Crystal  Space group  System  measured  Functional  Remark  Calculated energy gap [eV]
Nb  -  +1.5% (001) biaxial strain  unstrained Nb (Im-3m): band gap 0 eV (a metal, no gap)  WC  -  0.00
Cd2STe  P3m1  +0.75% biaxial strain in the (0001) plane  -  DFT-PBEsol  doubtful: the gap is so narrow that the bands may be crossed or inverted  0.05
Mn6InGaN2  P4/mmm  -4.5% biaxial strain in the (001) plane, other dimensions held  -  DFT-PBEsol  -  0.00
rock-salt PbTe  Fm-3m, #225  -  band gap 0.32 eV (rock salt, 300 K)  GW (G0W0 from PBE)  -  1.03
ordered Mg0.5Zn0.5Cu3  P4/mmm, #123  -  -  LAK  -  0.00
Ga5AlP6  Cm, #8  -  -  HSE06@PBE  -  2.23
cubic perovskite CsCdF3  -  under biaxial strain of +3% in the (111) plane, other dimensions fixed  -  DFT-PBEsol  -  3.06
Ta3TiC4  Pm-3m  -  -  rSCAN  -  0.00
GaAlO3  R3c, #161  +0.8% (0001) biaxial strain  GaAlO3 (alloy, R-3c): band gap 6.45 eV (film, XPS energy-loss onset)  HSE06@PBE  -  5.16
TiSiO4  Cmmm, #65  [100] axis strained uniaxially by +2.4%  -  hybrid DFT (HSE06)  -  2.68
Al8C3Sn3  C2/m  at 5 GPa  -  DFT-PBE  -  0.00
ordered Ga0.25Al0.75As  Cm, #8  -  Ga0.25Al0.75As (alloy, F-43m): band gap 2.0 eV (300 K, indirect, Schottky barrier photoresponse)  HSE06@PBE  -  1.76